Calculated properties

compound & symmetry & case & method & remark & result & experimental value \\
\hline
MoO2 & Fm-3m & P substituting for O, 1 in 32 & HSE & doubtful: the result may have an error that comes from the set-up or the analysis & largest local magnetic moment (spin contribution) 1.403 Bohr magnetons & - \\
IrSr4O6 & R-3c & - & r²SCAN+rVV10 & - & largest local magnetic moment (spin contribution) 0.517 Bohr magnetons & - \\
RuCs4O4 & C2/m & (010) face, 9.9 Å thick film & HISS & - & largest local magnetic moment (spin contribution) 1.208 Bohr magnetons & - \\
MoLa2O6 & P21/c & neutral Mo antisite on the La site (Mo_{La}), calculated in a cell of 36 atoms & HSE & doubtful: two programs disagree under PBEsol & largest local magnetic moment (spin contribution) 1.851 Bohr magnetons & - \\
Mn2La2O3Se2 & I4/mmm & (100) face, 4.0 Å thick film & r²SCAN & not the ground state & largest local magnetic moment (spin contribution) 4.252 Bohr magnetons & - \\
RbUO3 & Pm-3m & - & r²SCAN & - & largest local magnetic moment (spin contribution) 1.086 Bohr magnetons & ordered moment = 0.2 μB (for U, low-temperature neutron powder diffraction) \\
NiInF6 & R-3 & - & r²SCAN & - & largest local magnetic moment (spin contribution) 2.248 Bohr magnetons & - \\
IrY6O12 & R-3 & - & PBEsol+SOC & doubtful & largest local magnetic moment (spin contribution) 1.294 Bohr magnetons; maximum absolute m_orb over all atomic sites 0.122 Bohr magnetons & - \\
rhombohedral La2MnNiO6 & R-3 & - & r²SCAN-L & - & largest local magnetic moment (spin contribution) 2.853 Bohr magnetons & La2MnNiO6 (double perovskite): ordered moment = 3 μB (ceramic, for Mn, neutron diffraction) \\
CuYF6 & R-3 & - & r²SCAN+D3(BJ) & - & largest local magnetic moment (spin contribution) 1.264 Bohr magnetons & - \\
nickel orthosilicate & Fd-3m & - & SCAN+rVV10 & - & largest local magnetic moment (spin contribution) 1.674 Bohr magnetons & Ni2SiO4 (Pnma): ordered moment = 2.03 μB (for Ni, 2 K, neutron powder diffraction) \\
VSCl & C2/m & free-standing 2D crystal, 1 monolayer & PBEsol+SOC & - & largest local magnetic moment (spin contribution) 1.856 Bohr magnetons; maximum absolute m_orb over all atomic sites 0.021 Bohr magnetons & - \\